DFT results

We ran HSE06 hybrid DFT on a niobium dopant on a molybdenum site (Nb_Mo) in orthorhombic Mo1 Na2 O4 [Fddd, no. 70] (1 out of 4) and found that its theoretical largest gap near EF is 4.618 eV, its theoretical occupied-unoccupied gap is 0.683 eV, its total magnetic moment per cell is 1 Bohr magnetons and its max. atomic spin moment ms is 0.257 Bohr magnetons. Experiment gives undoped Mo1 Na2 O4 (Fd-3m) an optical gap of 4.57 eV (absorption edge from [F(R)hv]^2 plot, UV-Vis diffuse reflectance).
When neutral tin on the platinum site (Sn_Pt) (site 1 of 2) in a sheet of Pt3 S8 Sn1 (periodic cell with 36 atoms) is calculated with HSE03+SOC, the theoretical largest gap near EF is 2.325 eV and the theoretical occupied-unoccupied gap is 2.325 eV.
We ran DSH on pyrite-type SiN2 and found that its theoretical largest gap near EF is 7.338 eV and its theoretical occupied-unoccupied gap is 7.338 eV.
When La2NiO4 [Cmce] is calculated with HSE06 hybrid DFT, the theoretical largest gap near EF is 2.395 eV, the theoretical occupied-unoccupied gap is 2.395 eV and the max. atomic spin moment ms is 1.725 Bohr magnetons. Measurements on it find a band gap of 4.0 eV (charge-transfer gap from optical and X-ray absorption spectra) and an ordered moment of 1.7 μB (for Ni, roughly, by neutron diffraction).
We ran HSE06 hybrid DFT on a bismuth dopant on an arsenic site (Bi_As) (site 2 of 2) in rhombohedral As4 Ga7 P3 [R3, no. 146] (1 out of 8) and found that its theoretical largest gap near EF is 1.644 eV and its theoretical occupied-unoccupied gap is 1.644 eV.
When Zr substituting for Th in ThSnI6 [P-31c] (1 in 4) is calculated with DFT-LDA, the theoretical largest gap near EF is 1.208 eV and the theoretical occupied-unoccupied gap is 1.208 eV.
When a strontium dopant on a calcium site (Sr_Ca) in hexagonal Ca2 I1 N1 [P63/mmc, no. 194] (1 out of 16) is calculated with r²SCAN+D3(BJ)-ATM, the theoretical largest gap near EF is 2.708 eV and the theoretical occupied-unoccupied gap is 2.708 eV.
When a tantalum dopant on an aluminum site (Ta_Al) (site 3 of 3) in orthorhombic Al4 C1 O4 [Cmc21, no. 36] (1 out of 16) is calculated with MGGAC, the theoretical largest gap near EF is 3.063 eV and the theoretical occupied-unoccupied gap is 1.138 eV.
We ran r²SCAN+D4 on a neutral zinc vacancy (V_Zn) in monoclinic Cd1 Mg4 O6 Zn1 [C2/m, no. 12] (periodic cell with 48 atoms) and found that its theoretical largest gap near EF is 3.349 eV and its theoretical occupied-unoccupied gap is 0.000 eV.
When a vanadium dopant on a silicon site in stannite Cu2ZnSiTe4 (1 out of 4) is calculated with DD-RSH-CAM (remark: doubtful: the moment doesn't fit the electron count, so bands are partly filled on this k-mesh), the theoretical largest gap near EF is 0.940 eV, the theoretical occupied-unoccupied gap is 0.000 eV, the total magnetic moment per cell is 1.5 Bohr magnetons and the max. atomic spin moment ms is 2.113 Bohr magnetons. In experiments on undoped Cu2ZnSiTe4 (tetragonal, I-42m), the band gap is 1.47 eV.
We ran HISS on Ga6As5Sb [P3m1] and found that its theoretical largest gap near EF is 0.778 eV and its theoretical occupied-unoccupied gap is 0.778 eV.
When Fe substituting for Ni in SrNi2F6 [P-31m] (1 in 6) is calculated with DFT (PBEsol), the theoretical largest gap near EF is 1.374 eV and the theoretical occupied-unoccupied gap is 0.082 eV.
When an antimony dopant on a vanadium site (Sb_V) in tetragonal O6 Ta2 V1 [P42/mnm, no. 136] (1 out of 4) is calculated with r2SCAN meta-GGA (remark: not the ground state; doubtful: the moment doesn't fit the electron count, so bands are partly filled on this k-mesh), the theoretical largest gap near EF is 0.443 eV and the theoretical occupied-unoccupied gap is 0.000 eV.
We ran DD-r²SCANH on Ge substituting for P (site 2 of 2) in GaAl5N4P2 [Cm] (1 in 8) (remark: doubtful: a missing or small moment may come from starting with too little spin, or none) and found that its theoretical largest gap near EF is 0.374 eV, its theoretical occupied-unoccupied gap is 0.000 eV, its total magnetic moment per cell is 0.000 Bohr magnetons and its max. atomic spin moment ms is 0.000 Bohr magnetons.
We ran HSE06 hybrid DFT on monoclinic As5 La1 [P21/m, no. 11] and found that its theoretical largest gap near EF is 0.211 eV and its theoretical occupied-unoccupied gap is 0.211 eV.
When Sn substituting for S in rock-salt CdS [Fm-3m] (1 in 16) is calculated with r²SCANh (remark: doubtful: the moment doesn't fit the electron count, so bands are partly filled on this k-mesh), the theoretical largest gap near EF is 0.768 eV, the theoretical occupied-unoccupied gap is 0.000 eV, the total magnetic moment per cell is 0.512 Bohr magnetons and the max. atomic spin moment ms is 0.126 Bohr magnetons. As measured, undoped CdS (greenockite, P63mc) has a band gap of 2.4 eV.
We ran B1WC on neutral indium on the antimony site (In_Sb) (site 1 of 2) in triclinic ordered InP0.5Sb0.5 [P1, no. 1] (periodic cell with 32 atoms) (remark: doubtful) and found that its theoretical largest gap near EF is 0.489 eV and its theoretical occupied-unoccupied gap is 0.489 eV.
When orthorhombic Br4 Hg1 Na2 [Cmmm, no. 65] is calculated with GW (G0W0@r²SCAN), the theoretical largest gap near EF is 3.659 eV and the theoretical occupied-unoccupied gap is 3.659 eV.
We ran HSE06 hybrid DFT on an iridium dopant on a lithium site (Ir_Li) in alpha-Li2O (1 out of 32) (remark: doubtful: the run may have ended in a false, metastable or unconverged electronic or spin state) and found that its theoretical largest gap near EF is 1.333 eV and its theoretical occupied-unoccupied gap is 0.760 eV. In the lab, undoped Li2O (Fm-3m) shows a band gap of 8.0 eV (single crystal).
When Mg substituting for In (site 4 of 4) in In2SiO5 [P-1] (1 in 8) is calculated with DD-PBE0, the theoretical largest gap near EF is 3.933 eV, the theoretical occupied-unoccupied gap is 1.253 eV, the total magnetic moment per cell is 1 Bohr magnetons and the max. atomic spin moment ms is 0.582 Bohr magnetons.
We ran r²SCAN+rVV10 on a bromine dopant on a sulfur site (Br_S) (next to 1 Pb, 3 Rb and 2 Th) in monoclinic Pb1 Rb2 S4 Th1 [P2/m, no. 10] (6.25% Br-doped) (remark: doubtful: the moment doesn't fit the electron count, so bands are partly filled on this k-mesh) and found that its theoretical largest gap near EF is 2.055 eV and its theoretical occupied-unoccupied gap is 0.000 eV.
When Re substituting for Ge in In2Ge2O7 [Fd-3m] (1 in 8) is calculated with DFT (PBEsol) (remark: doubtful: the moment doesn't fit the electron count, so bands are partly filled on this k-mesh), the theoretical largest gap near EF is 0.953 eV and the theoretical occupied-unoccupied gap is 0.000 eV. As measured, undoped In2Ge2O7 (C2/m) has a band gap of 4.43 eV.
We ran HSE06 hybrid DFT on an indium dopant on a cadmium site (In_Cd) (next to 3 S and 1 Te) in monoclinic Cd3 S2 Te1 [Cm, no. 8] (1 out of 15) and found that its theoretical largest gap near EF is 1.110 eV and its theoretical occupied-unoccupied gap is 0.000 eV.
When rhombohedral As2 Fe3 Ti2 [R3m, no. 160] is calculated with HSE06 hybrid DFT, the theoretical largest gap near EF is 1.838 eV and the theoretical occupied-unoccupied gap is 1.838 eV.